DFT results

* Ga2AlAs3 (P3m1): PBE+D3(BJ) theoretical E_gap 0.69 eV
* Cd3In2Ge3C2 (P-6m2), at 3 GPa: r²SCAN theoretical E_gap 0.00 eV
* Cu5Al3 (P-6m2): GGA-PBE theoretical E_gap 0.00 eV
* BVO4 (I-4): HSEsol theoretical E_gap 4.32 eV
* BaSrZr2O6 (P4/mmm): HSE06@PBE theoretical E_gap 5.09 eV
* CoNi3Si8 (Cmmm), uniaxial [010] strain of +1.5%: GGA-PBEsol theoretical E_gap 0.00 eV
* 3R-molybdenum(IV) selenide, -3% (0001) biaxial strain, out-of-plane dimension fixed: GW (G₀W₀@PBE) theoretical E_gap 1.04 eV [measured: MoSe2 (3-layer polytype, R3m): optical gap = 1.51 eV (nanostructure, 2 layers, photoluminescence)]
* Ga2O3 (R3m), on the lattice of Al2O3: r2SCAN+SOC theoretical E_gap 3.90 eV [measured: unstrained Ga2O3 (phase not stated): band gap = 4.6 eV (probably optical gap)]
* BaCaSn2O6 (P4/mmm): GGA-PBEsol theoretical E_gap 1.23 eV
* Sr2HfSnO6 (P4/mmm), started as P4mm: GGA-PBEsol theoretical E_gap 2.70 eV
* ZrO2 (P42/nmc): GGA-PBEsol theoretical E_gap 3.97 eV [measured: band gap = 5.8 eV (tetragonal)]
* SrZn2N2 (P-3m1): GGA-PBEsol theoretical E_gap 0.61 eV [measured: band gap = 1.6 eV (powder)]
* tetragonal perovskite lead(II) titanate, uniaxial [001] strain of +1.6%: HSE theoretical E_gap 3.24 eV
* RbHgBr3 (Pm-3m): GGA-PBEsol theoretical E_gap 0.00 eV
* LuTiSeO6 (P312), at 4 GPa: GGA-PBEsol theoretical E_gap 0.00 eV
* Mn2SeTe (R3m): GGA-PBE (remark: not the ground state) theoretical E_gap 0.00 eV [measured: Mn2SeTe (alloy, P63mc): band gap = 2.7 eV (film, UV-visible optical transmission)]
* GeSi2N4 (P21/m), +1% biaxial strain in the (001) plane: DFT-LDA theoretical E_gap 3.27 eV
* Co5Ni2SiGe3 (P-6m2), at 9 GPa: r²SCAN theoretical E_gap 0.00 eV
* 4H-stannic sulfide: HSE theoretical E_gap 1.89 eV [measured: band gap = 2.22 eV (4-layer polytype, optical absorption)]
* HfZr5N6 (C2/m), -0.75% biaxial strain in the (010) plane: GGA-PBEsol theoretical E_gap 0.00 eV
* silver monohydride (AgH) (P63mc): GW (G₀W₀@LDA) theoretical E_gap 1.43 eV
* InBSb2 (R3m), at 3 GPa: r²SCAN theoretical E_gap 0.00 eV
* AgAuSn (I4mm): LDA (VWN) theoretical E_gap 0.00 eV
* PbSi7C8 (Pm): TPSS theoretical E_gap 0.90 eV